Calculated properties

At the BLYP level, zinc chromite in Fd-3m (remark: of the electrons alone, at long wavelengths) shows a refractive index of 2.44 and a birefringence of 0.000.
At the hybrid DFT (HSE06) level, C40 tantalum disilicide shows a volume of 14.3 Å³/atom. Experiment gives it a volume of 14.47 Å³/atom (diffraction).